Calculated properties

We ran optB88-vdW on Ta2RuAl3 in P63/mmc and found that its density of states N(E) averaged over approximately E_F ± 0.4 eV is 0.650 states/eV per atom.
We ran GGA-PBEsol on Ag6PO5Br in F-43m and found that its density of states N(E) averaged over approximately E_F ± 0.4 eV is 0.440 states/eV per atom.
We ran BEEF-vdW on ZnVAlO4 in Imma (ferromagnetic configuration) and found that its density of states N(E) averaged over approximately E_F ± 0.4 eV is 0.343 states/eV per atom, its spin polarisation near the Fermi level is 99.94 % and its largest on-site spin moment is 1.835 μ_B.
We ran GGA-PBEsol on Rh10TiGe5 in Pm and found that its density of states N(E) averaged over approximately E_F ± 0.4 eV is 0.513 states/eV per atom.
We ran BEEF-vdW on ordered Hf0.5Ti0.5Pt5 in C2/m and found that its density of states N(E) averaged over approximately E_F ± 0.4 eV is 0.778 states/eV per atom.
When Sn3Si3C4Ge2 in Cm (+1.6% biaxial strain in the (001) plane) is calculated with GGA-PBEsol, the density of states N(E) averaged over approximately E_F ± 0.4 eV is 0.175 states/eV per atom, the strain energy is 5.012 meV/atom and the ⟨σ_∥⟩ (tension positive) is 3.017 GPa.
We ran r²SCAN on Ti3IrCo2 in P-3m1 and found that its density of states N(E) averaged over approximately E_F ± 0.4 eV is 0.571 states/eV per atom, its spin polarisation near the Fermi level is 59.30 % and its largest on-site spin moment is 1.529 μ_B.
We ran OFR2 on CoPtNi3Al5 in I4/mmm and found that its density of states N(E) averaged over approximately E_F ± 0.4 eV is 0.451 states/eV per atom, its spin polarisation near the Fermi level is -13.56 % and its largest on-site spin moment is 0.879 μ_B.
We ran WC on SnPbGe3Si in Cc and found that its density of states N(E) averaged over approximately E_F ± 0.4 eV is 0.083 states/eV per atom.
We ran vdW-DF2 on 4Hb-tantalum(IV) selenide in P6_3/mmc (-1.6% uniaxial deformation along [11-20]) and found that its density of states N(E) averaged over approximately E_F ± 0.4 eV is 0.575 states/eV per atom.
We ran TM on PuRuB4 in Cmmm (+3% uniaxial deformation along [010]) (remark: not the ground state) and found that its density of states N(E) averaged over approximately E_F ± 0.4 eV is 0.644 states/eV per atom, its spin polarisation near the Fermi level is 60.46 % and its largest on-site spin moment is 4.508 μ_B.
When Ni2Mo3O8 in P63mc (-2% biaxial strain in the (0001) plane) is calculated with GGA-PBEsol (remark: doubtful: this method may have relaxed the cell to another structure than the given one), the density of states N(E) averaged over approximately E_F ± 0.4 eV is 0.397 states/eV per atom, the spin polarisation near the Fermi level is -45.53 %, the largest on-site spin moment is 1.463 μ_B, the strain energy is 9.479 meV/atom and the ⟨σ_∥⟩ (tension positive) is -6.953 GPa. Measurements on unstrained Ni2Mo3O8 (hexagonal, polar honeycomb M2Mo3O8 type, P63mc) find an ordered moment of 1.47 μB (single crystal, for Ni, 2 K, single-crystal neutron diffraction).
We ran PBEsol+SOC on UPdBi2 in P4/nmm and found that its density of states N(E) averaged over approximately E_F ± 0.4 eV is 1.524 states/eV per atom, its largest on-site spin moment is 1.696 μ_B and its max. abs. orbital moment on a single atom is 2.855 μ_B.
When PdNi3 in Imm2 (no spin) is calculated with DFT-LDA, the density of states N(E) averaged over approximately E_F ± 0.4 eV is 2.447 states/eV per atom.
When Ni8In in I4/mmm (spin-unpolarized) is calculated with MS-B86bl, the density of states N(E) averaged over approximately E_F ± 0.4 eV is 1.829 states/eV per atom.
When VPd3 in Pm-3m (FM configuration) is calculated with N12, the density of states N(E) averaged over approximately E_F ± 0.4 eV is 1.071 states/eV per atom, the spin polarisation near the Fermi level is 72.59 % and the largest on-site spin moment is 1.278 μ_B.
When Pb5Si10C in P3m1 is calculated with GGA-PBEsol, the density of states N(E) averaged over approximately E_F ± 0.4 eV is 0.320 states/eV per atom.
We ran r²SCAN on Pt2PdMn3 in P3m1 (spin-unpolarized) and found that its density of states N(E) averaged over approximately E_F ± 0.4 eV is 1.356 states/eV per atom.
When Cu2CdSnS3Se in Cc is calculated with GGA-PBEsol, the density of states N(E) averaged over approximately E_F ± 0.4 eV is 0.325 states/eV per atom.
When MoSn3S6Se2 in C2/m is calculated with MVS, the density of states N(E) averaged over approximately E_F ± 0.4 eV is 0.473 states/eV per atom.
We ran GGA-PBEsol on Co2PtNi3 in R-3m and found that its density of states N(E) averaged over approximately E_F ± 0.4 eV is 1.255 states/eV per atom, its spin polarisation near the Fermi level is -60.58 % and its largest on-site spin moment is 1.801 μ_B.
We ran GGA-PBEsol on Rh2Pt4In7Sn in Pm and found that its density of states N(E) averaged over approximately E_F ± 0.4 eV is 0.493 states/eV per atom.
We ran MVS on BaAlAsPO8 in P3m1 and found that its density of states N(E) averaged over approximately E_F ± 0.4 eV is 0.525 states/eV per atom.
When Pt9LiAg2 in P-3m1 (-1.6% biaxial strain in the (0001) plane) is calculated with GGA-PBEsol, the density of states N(E) averaged over approximately E_F ± 0.4 eV is 0.758 states/eV per atom, the strain energy is 10.16 meV/atom and the ⟨σ_∥⟩ (tension positive) is -7.046 GPa.
When chromium diarsenide (CrAs2) in Pnnm (up-up-down-down antiferromagnetic order) is calculated with DFT-LDA, the density of states N(E) averaged over approximately E_F ± 0.4 eV is 0.709 states/eV per atom, the largest on-site spin moment is 1.631 μ_B and the energy relative to the ferromagnetically initialized state is 30.32 meV per Cr atom.
We ran GGA-PBEsol on Zr3As4 in I-43d (-1.6% uniaxial strain along [001]) and found that its density of states N(E) averaged over approximately E_F ± 0.4 eV is 0.269 states/eV per atom, its strain energy is 2.996 meV/atom and its applied uniaxial stress (σ > 0 for tension) is -3.175 GPa.
We ran AM05 on FePd2Au in P4/mmm (UUD spin structure) and found that its density of states N(E) averaged over approximately E_F ± 0.4 eV is 0.821 states/eV per atom, its spin polarisation near the Fermi level is -12.73 %, its largest on-site spin moment is 3.098 μ_B and its energy relative to the FM-initialized state is 87.58 meV per Fe atom.
When LaRuMnSi2 in I-4m2 is calculated with HSE, the density of states N(E) averaged over approximately E_F ± 0.4 eV is 0.290 states/eV per atom, the spin polarisation near the Fermi level is 15.89 % and the largest on-site spin moment is 3.710 μ_B.
We ran TM on In3Ga3PSb5 in Pmm2 (-2.4% biaxial strain parallel to (001)) and found that its density of states N(E) averaged over approximately E_F ± 0.4 eV is 0.375 states/eV per atom.
When ordered In0.5Ga0.5Se in P4/mmm is calculated with r²SCAN, the density of states N(E) averaged over approximately E_F ± 0.4 eV is 0.359 states/eV per atom.
We ran GGA-PBEsol on ZrCrSi4C6 in Pmm2 and found that its density of states N(E) averaged over approximately E_F ± 0.4 eV is 0.237 states/eV per atom, its spin polarisation near the Fermi level is 6.16 % and its largest on-site spin moment is 0.671 μ_B.
We ran r2SCAN+D3(BJ) on TiMo3SSe7 in Pm and found that its density of states N(E) averaged over approximately E_F ± 0.4 eV is 0.350 states/eV per atom.